formula, space group, method, remark, result, measured
VPt8, "I4/mmm, No. 139", DFT (r2SCAN), -, magnetization M 0.00 μ_B/atom, -
tetragonal zinc(II) fluoride, -, r2SCAN+rVV10, -, volumetric mass density 5.02 g cm⁻³; energy above the convex hull of competing phases -2557 meV/atom; crystal binding energy relative to isolated atoms 3.77 eV/atom, "density 4.84 g/cm³ (tetragonal), cohesive energy 3.63 eV per atom (heats of formation)"
Na2GeSeCl2, "Pmn2_1, No. 31", r2SCAN+rVV10, -, "closest approach in energy of the next band to the lowest conduction band in the vicinity of the CBM 0.04 eV; smallest separation ΔE_min to the next band for near-edge hole states 0.00 eV; splitting between the spin-up and spin-down conduction band minima 0.00 eV; energy separation between the VBM and the opposite-spin valence band edge 0.00 eV; max(⟨m_e*⟩, ⟨m_h*⟩) 0.26 mₑ", -
Ga2S3, Pmmn, r2SCAN+rVV10, -, static relative permittivity 8.5, "Ga2S3 (γ, F-43m): static permittivity 7.5 (298 K, infrared reflectivity)"
chalcopyrite silver aluminium diselenide, "I-42d, No. 122", r2SCAN+rVV10, -, formation energy -0.71 eV/atom, -
Bi2ZnO6, "P4_2/mnm, No. 136", hybrid DFT (HSE06), -, calculated direct band gap 0.60 eV; calculated band-gap energy (incl. SOC) 0.55 eV, "band gap 1.7 eV (powder, optical band gap), optical gap 1.53 eV (diffuse reflectance)"
RbCuPdSe5, "P2_1/m, No. 11", DFT (r2SCAN), -, volume per atom 25.9 Å³/atom, -
LuAl2B6, "P6/mmm, No. 191", DFT (r2SCAN), -, photon-energy span of the hyperbolic band 0.00 eV; metric chroma (C*) 17; CIELAB lightness 70; a* 7; CIE 1976 colour parameter b* 15; lowest of the three principal plasma energies 5.71 eV, -
InBF4 (indium(I) tetrafluoroborate), "Cmcm, No. 63", hybrid DFT (HSE06), -, calculated band gap 5.32 eV, -
RhPo2, Pa-3, isotropic Eliashberg theory in PBEsol, -, isotropic Eliashberg T_c 2.7 K, -
AgMgCl3, "R-3, No. 148", the Bethe-Salpeter equation (on r2SCAN's bands), -, "total oscillator strength f_tot of the first bright exciton 0.98 per nm³; E(S_1) − E(T_1) 537.2 meV; oscillator strength f of the lowest-energy bright exciton, maximized over light polarization 1.5 per nm³; S_1 exciton binding energy (BSE) 0.897 eV; energy of the first bright exciton relative to the lowest singlet exciton 52 meV; energy of the first non-dark singlet exciton relative to the lowest singlet 52 meV", -
PbHfO3, Pbam, DD-r2SCANH with spin-orbit coupling, -, E_g^dir − E_g (DD-r2SCANH) 0.00 eV, -
Na2BaCu3P3, "P-6m2, No. 187", r2SCAN+rVV10, -, formation energy -0.50 eV/atom, -
Y4IrI5, C2/m, r2SCAN+rVV10, the magnetic order is undecided, maximum local magnetic moment 0.09 Bohr magnetons; saturation magnetisation μ_0M_s 0.04 T; magnitude of the spin polarization at the Fermi level 62 %; ferromagnetic stabilization energy relative to the lowest competing magnetic order 3 meV per magnetic atom, -
Ar2BiScF6, "Fm-3m, No. 225", DFT (r2SCAN), -, magnetization M 0.00 μ_B/atom, -
Ho3SbO3, "C2/m, No. 12", DFT (r2SCAN), -, formation energy -3.17 eV/atom, -